First-principles data

compound; space group; case; method; average volume per atom [Å3/atom]; measured
BaBi7V8O32; P1, #1; -; r²SCAN; 14; -
Li3La3Te2O12; Ia-3d, #230; -; HSE; 13; -
Ga23Ge2As11P12; P3m1, #156; no spin; HSE; 22; -
NaSbS2; R-3; -; HSE; 26; NaSbS2 (P-1): volume 23.95 Å³/atom (diffraction)
In2Hf3S6; P-31m, #162; -; r²SCAN; 24; -
diiron phosphide; R-3m, #166; -; r²SCAN; 13; Fe2P (P-62m): volume 11.46 Å³/atom (295 K, diffraction)
Y6Ta5C11; R-3m, #166; -; r²SCAN; 13; -
PdHf7O16; P1, #1; -; r²SCAN; 11; -